First-principles data

crystal  space group  system  measured  functional  remark  result
YHS2  #31  -  -  rVV10  -  volume 22 Å³ per atom
LiAg2La3O6  #12  -  -  AM05  doubtful: it includes the strain energy of another functional's geometry  formation energy -2.5 eV per atom
MnP-type platinum monogermanide  -  under biaxial strain of -3% in the (001) plane  unstrained PtGe (Pnma): volume 16.14 Å³/atom (diffraction)  GGA-PBEsol  -  volume 16 Å³ per atom
InGa2B2N5  #160  at 1.5 GPa  -  r2SCAN meta-GGA  -  lowest optical phonon at the zone centre (negative if imaginary) 62.80 cm⁻¹
Al4NAs2P  #160  -  -  HSE06 hybrid DFT  without LO-TO splitting  highest zone-center phonon frequency 708 cm⁻¹
W3Cu2  I4/mmm  -  -  PET-OMat-S (machine-learned potential)  -  volume 15 Å³ per atom
AgTlSiSe4  #82  -  -  HSE06 hybrid DFT  doubtful  hole mass (harmonic mean over directions) 0.976 m_e
NiCuTe  #216  -  -  GGA-PBEsol  -  volume 16 Å³ per atom
bismuth tantalate (BiTaO4)  #141  -  BiTaO4 (Pnna): volume 13.72 Å³/atom (diffraction)  r2SCAN meta-GGA  -  volume 16 Å³ per atom
Y3CoAl3Sn2  #189  -  -  MS-B86bl  -  formation energy -0.7 eV per atom
Mn2Fe  #15  -  -  GGA-PBEsol  -  formation energy -0.1 eV per atom
Sc2GaN3  #139  under biaxial strain of +1% in the (001) plane  -  GGA-PBEsol  -  energy relative to the unstrained cell 2.446 meV/atom; mean in-plane stress, positive in tension 3.583 GPa
ScIr2AgB2  #65  -  -  PET-OMat-S (machine-learned potential)  -  volume 14 Å³ per atom
VMnCd  #107  -  -  HSE06 hybrid DFT  -  bulk modulus 153 GPa
BeZnSeTe  #25  -  -  DFT-LDA  -  calculated band gap 1.3 eV
MoRh6Al  #123  -  -  GGA-PBEsol  -  formation energy -0.4 eV per atom
LaRh2Zn3  #191  +2% [1-100] uniaxial strain, lateral dimensions fixed  -  PET-MAD-S 1.6 (machine-learned potential)  -  lowest optical phonon at the zone centre (negative if imaginary) 80.83 cm⁻¹
LaPd2Al  R-3m  -  -  AM05+SOC  -  density of states within about 0.2 eV of the Fermi level 0.578 states/eV per atom
Hf3S5Se  #146  -  -  rVV10  -  bulk modulus 38 GPa
PbB2HfO6  #148  -  -  r²SCAN+rVV10  -  formation energy -2.8 eV per atom
ScRhNi2  #123  -  -  r²SCAN+rVV10  -  density of states within about 0.4 eV of the Fermi level 0.758 states/eV per atom; spin polarisation near the Fermi level -34.53 %; largest spin moment on one atom 0.545 μB
MgTiZn  P4/nmm  on the lattice of MgHfZn  -  GGA-PBEsol  -  density of states within about 0.2 eV of the Fermi level 0.729 states/eV per atom
Ta3W2Ru  #123  -  -  SevenNet-l3i5 (machine-learned potential)  -  shear modulus (Hill average) 46.75 GPa; Young's modulus (Hill average) 131.6 GPa; elastic constant C11 279.4 GPa; elastic constant C12 218.2 GPa; elastic constant C13 212.7 GPa; elastic constant C33 278.3 GPa
CaWS4  I41/a  -  -  DFT-LDA  -  formation energy -1.0 eV per atom